First-principles data

rigid-ion Morse (force field) run on NiAs-type BaO (P63/mmc), -2.4% uniaxial strain along [1-100] (remark: without LO-TO splitting) finished: maximum zone-center phonon frequency (no LO-TO splitting) = 466 cm^-1; vs experimental value: unstrained BaO (Fm-3m): highest zone-centre phonon = 146 cm⁻¹ (infrared TO mode)
HSE12s run on orthorhombic NbTa₂AsN₂ (Amm2) (remark: without LO-TO splitting) finished: maximum zone-center phonon frequency (no LO-TO splitting) = 531 cm^-1